Q: What does DSH give for MgSnO3 [P2_1/m] (uniaxial strain ∥ [010]: -1.6%)?
A: The calculated band gap is 5.96 eV.
In the lab, MgSnO3 (phase not stated) shows an optical gap of 3.38 eV (film, direct allowed, spray-deposited from 1:1 Mg:Sn solution, annealed at 500 C, Tauc plot).

Q: What does HSE06 give for ZnVO3 [Cmcm]?
A: The calculated band gap is 3.88 eV.

Task: estimate the HSE06 result for RhCuTe4 [P2/m] (P = 8 GPa).
Answer: calculated band gap 0.00 eV

Task: estimate the HSEsol result for TiC [I4/mmm].
Answer: calculated band gap 0.00 eV

Task: estimate the LDA result for BSCl [P2_1/m].
Answer: calculated band gap 2.12 eV

Task: estimate the MS1 result for HfAuCuIn [F-43m].
Answer: calculated band gap 0.00 eV

Task: estimate the HSE06 result for Ba2ZnSeO6 [Fm-3m].
Answer: calculated band gap 1.42 eV

Q: What does LDA give for WMoS4 [P-6m2]?
A: The calculated band gap is 0.85 eV.
Experiment gives WMoS4 (alloy, P63/mmc) a band gap of 1.4 eV (photoluminescence at ambient conditions).

Q: What does HSE06+D3(BJ) give for HfOHI [R-3m]?
A: The calculated band gap is 3.12 eV.

Task: estimate the HSE06+D3(BJ) result for Pt5S3Se5Te2 [P3m1] (P = 6 GPa).
Answer: calculated band gap 0.00 eV

Task: estimate the HSE06+D3(BJ) result for 3R-TaS2 (under biaxial strain of -2% in the (0001) plane).
Answer: calculated band gap 0.00 eV

Q: What does DD-r2SCANH give for Ga5P4Sb [Imm2] (under biaxial strain of +0.5% in the (100) plane)?
A: The calculated band gap is 1.41 eV.

Task: estimate the AM05 result for alpha-Mg (uniaxial strain ∥ [11-20]: -1.2%).
Answer: calculated band gap 0.00 eV
Experimentally, unstrained Mg (P63/mmc) has a band gap of 0 eV (a metal, no gap).

Task: estimate the HSEsol result for Mg5SSe4 [I4/mmm].
Answer: calculated band gap 2.80 eV

Q: What does HISS give for CaSnTe2 [P4/mmm]?
A: The calculated band gap is 0.59 eV.

Q: What does HSE06 give for Lu2Te3 [P2_1/m]?
A: The calculated band gap is 1.47 eV.